Si₃C in P2₁/m, monoclinic (on the lattice of Ge3C) was studied in MS2, where its density of states N(E) averaged over approximately E_F ± 0.2 eV equals 0.137 states/eV per atom.
BiSi3 in Im-3m (+2% biaxial strain in the (001) plane) was studied in rSCAN, where its density of states N(E) averaged over approximately E_F ± 0.2 eV equals 0.539 states/eV per atom.
NiPt in R-3m was studied in DFT-PBEsol, where its density of states N(E) averaged over approximately E_F ± 0.2 eV equals 1.473 states/eV per atom, its average v_F equals 3.345 10⁵ m/s, its DOS spin polarization near E_F equals -63.98 % and its highest spin moment of any atom equals 0.775 μ_B. When Ni0.5Pt0.5 (alloy, Fm-3m) is measured, the ordered moment is 0.28 μB (for Ni, magnetic diffuse neutron scattering).
Within DFT (LDA), intermetallic PtCu in P3m1, trigonal (+2.25% biaxial strain in the (0001) plane) is found to have a density of states N(E) averaged over approximately E_F ± 0.2 eV of 0.602 states/eV per atom, an E_strain of 16.93 meV atom⁻¹ and a mean in-plane stress σ_∥ (positive = tensile) of 8.667 GPa.